With HSE06, we obtain for In2Ga3PAs4 (space group Imm2) a unit cell dimension a of 4.096 Å, a lattice constant b of 20.53 Å, a c lattice constant of 5.827 Å, a calculated density of 5.217 g cm⁻³, an average nearest-neighbor distance ⟨dNN⟩ of 2.471 Å and a minimum interatomic distance of 2.420 Å.
With r2SCAN, we obtain for AgHgSI (space group P2₁2₁2₁) a unit cell dimension a of 7.151 Å, a lattice constant b of 7.792 Å and a c lattice constant of 8.629 Å.
Calculations on strontium incorporated on the europium sublattice (Sr_Eu) in EuPtGe (space group P2₁3) (1/8 substitution) with PBEsol yield a unit cell dimension a of 6.481 Å, an avg. dopant–NN distance (20 neighbors) of 3.642 Å and a relative change in volume per atom of 0.704 %.
With PBEsol, we obtain for ThCr2Si2-type LaCo₂P₂ a unit cell dimension a of 3.727 Å, a c lattice constant of 11.07 Å, a calculated density of 6.885 g cm⁻³, an average nearest-neighbor distance ⟨dNN⟩ of 2.371 Å and a minimum interatomic distance of 2.191 Å. In the lab, it shows a = 3.814, c = 11.041 Å (tetragonal layered ThCr2Si2-type, powder, diffraction).
Calculations on Sb substituting for Si in Ga2SiS (space group I-42d) (10% Sb) with r2SCAN yield a unit cell dimension a of 5.563 Å, a c lattice constant of 11.33 Å, an avg. dopant–NN distance (4 neighbors) of 2.607 Å and a relative change in volume per atom of 1.867 %.
Calculations on SnGe₂SeTe₂ (space group Cm) with PBEsol yield a unit cell dimension a of 18.28 Å, a lattice constant b of 4.169 Å, a c lattice constant of 4.231 Å, a calculated density of 6.306 g cm⁻³, an average nearest-neighbor distance ⟨dNN⟩ of 2.794 Å and a cell angle beta (conventional cell) of 102.3 degrees.
Calculations on A15 Nb₃Te with r2SCAN yield a unit cell dimension a of 5.268 Å. Experiment gives it a = 5.261 Å.
Calculations on a (110) thin film of CaLa (~10 Å slab cut parallel to the {100} planes of the cubic parent structure) with PBEsol yield a unit cell dimension a of 5.254 Å, a lattice constant b of 10.83 Å, an average nearest-neighbor distance ⟨dNN⟩ of 3.570 Å and a thickness d from the bottommost to the topmost atom of 8.075 Å.